V_Al⁰ (next to 2 As and 2 Sb) in InAl₃As₃Sb (Amm2, no. 38) (32-atom supercell, elemental reference states) was studied in r2SCAN, where its formation energy equals 3.4 eV.
The (100) face of Pb₇S₅Se₂ (P-1, no. 2) (8.2 Å thin film) was studied in WC (remark: doubtful: it includes the strain energy of another functional's geometry), where its surface energy equals 0.5 J/m².
The (100) surface of BaCoAuP (P4/nmm) (7.6 Å film) was studied in HSE06, where its density of states within about 0.2 eV of the Fermi level equals 0.287 states/eV per atom.
Ge substituting for Ga in a sheet of GaAlSe3 (1 in 6) was studied in r2SCAN, where its calculated widest gap near the Fermi level equals 0.793 eV and its calculated gap between filled and empty levels equals 0.517 eV.
LiLaAg2P2 (P-3m1) was studied in HSE06, where its mean electron effective mass equals 0.19 electron masses.
IrCo (P-6m2, no. 187) was studied in SevenNet-0 (machine-learned potential), where its formation energy equals 0.1 eV per atom.
The (11-20) face of LiRaFeF₆ (P312, no. 149) (5.3 Å thin film) was studied in r2SCAN, where its ionization potential equals 7.1 eV.
Within PBEsol+DMFT, O_N in antiperovskite Cr₃GaN (1 out of 8) is found to have a largest lasting moment of a d shell in the paramagnet of 0.777 μB and a largest instantaneous moment of a d shell of 2.174 μB.
TaPtAl (F-43m, no. 216) was studied in rMS-RPBEl (remark: doubtful: it includes the strain energy of another functional's geometry), where its formation energy equals -0.7 eV per atom.
LaYInGa (F-43m, no. 216) was studied in PBEsol, where its formation energy equals -0.5 eV per atom.
NaZr₂VF₁₁ (C2/m, no. 12) was studied in LC-ωPBE (remark: doubtful), where its calculated widest gap near the Fermi level equals 9.030 eV.
Within PBEsol, Na substituting for Zn in kesterite Cu2ZnGeS4 (I-4) (1 in 4) is found to have a calculated widest gap near the Fermi level of 0.750 eV and a calculated gap between filled and empty levels of 0.000 eV. Measurements on undoped Cu2ZnGeS4 (I-4) find a band gap of 2.25 eV (single crystal, spectroscopic ellipsometry at room temperature).
Within HSE06, the (100) face of VW₈ (I4/mmm, no. 139) (18.8 Å thin film) is found to have a calculated band gap of 0.0 eV.
Within BEEF-vdW, V_Cd⁰ (site 2 of 3) in Cd₃HgZn₃S₇ (R3m, no. 160) (42-atom supercell, elemental reference states) (remark: doubtful: it includes the strain energy of another functional's geometry) is found to have a formation energy of 3.0 eV.
Within SOGGA, Zn₂SiO₄ (I-42d, no. 122) is found to have a calculated widest gap near the Fermi level of 2.698 eV and a calculated gap between filled and empty levels of 2.698 eV. As measured, Zn2SiO4 (willemite, R-3) has a band gap of 5.4 eV.
Within r2SCAN+D3(BJ), HgInTeI (P3m1, no. 156) is found to have a bulk modulus of 19 GPa.